First-principles data

r²SCAN+rVV10 predicts that chalcopyrite CuS₂Tl (I4̄2d, tetragonal) has a formation energy from the elements of -0.32 eV per atom. In experiments on CuS2Tl (I-42d), the formation enthalpy is -0.2555 eV/atom (298 K, EMF with liquid electrolyte).